Simulation summary

As measured, MgSe (F-43m) has a band gap of 4.05 eV (zinc blende, 300 K). Calculations on zincblende magnesium selenide with DD-RSH-CAM with spin-orbit coupling yield a theoretical band gap E_g of 4.5 eV.

When CoPt (phase not stated) is measured, the band gap is 0 eV (metallic, no gap). Calculations on L11 CoPt (R-3m, no. 166) with r2SCAN yield a theoretical band gap E_g of 0.0 eV.

Calculations on YMoF6 (Fm-3m) with r2SCAN+U yield a theoretical band gap E_g of 4.8 eV.

Calculations on NbB6 (Pm-3m) (no spin) with PBE yield a theoretical band gap E_g of 0.0 eV.

Calculations on Rb5AuSn4 (P-1) with HSE06 yield a theoretical band gap E_g of 1.0 eV.

With HSE06, we obtain for tetragonal TlAg2PO4 (I-42m, no. 121) a theoretical band gap E_g of 3.2 eV.

Calculations on Rb2NiC2 (P-3m1) with HSE06 yield a theoretical band gap E_g of 1.3 eV.

With HSE06, we obtain for Rb2SnBr5Cl (Cm) a theoretical band gap E_g of 2.3 eV.

Calculations on SrSiF6 (Fm-3m) with DD-r2SCANH with spin-orbit coupling yield a theoretical band gap E_g of 14.0 eV.

With an optimally tuned hybrid with spin-orbit coupling, we obtain for trigonal Li2Pd3O7 (lithium palladium oxide) (P3, no. 143) a theoretical band gap E_g of 2.9 eV.

As measured, LaWN3 (R3c) has a band gap of 1.2 eV (powder). Calculations on orthorhombic lanthanum tungsten nitride (C222_1, no. 20) with r2SCAN yield a theoretical band gap E_g of 1.9 eV.

When BaHf0.5Ti0.5O3 (alloy, amorphous) is measured, the optical gap is 4.6 eV (film, spectroscopic ellipsometry). With HSE06, we obtain for cubic Ba2HfTiO6 (barium hafnium titanium oxide) (Fm-3m, no. 225) a theoretical band gap E_g of 4.0 eV.

Calculations on monoclinic palladium trichloride (C2/c, no. 15) with HSE06 yield a theoretical band gap E_g of 1.3 eV.

With r2SCANh, we obtain for tetragonal lead(II) sulfate (I-42m, no. 121) a theoretical band gap E_g of 5.7 eV.

With r2SCAN, we obtain for monoclinic Sr2PaCmO6 (P2_1/c, no. 14) a theoretical band gap E_g of 2.7 eV.

In the lab, I2 (orthorhombic) shows a band gap of 1.3 eV (approximate value). Calculations on tetragonal iodine (I4/mmm, no. 139) with r2SCAN+D3 yield a theoretical band gap E_g of 0.0 eV.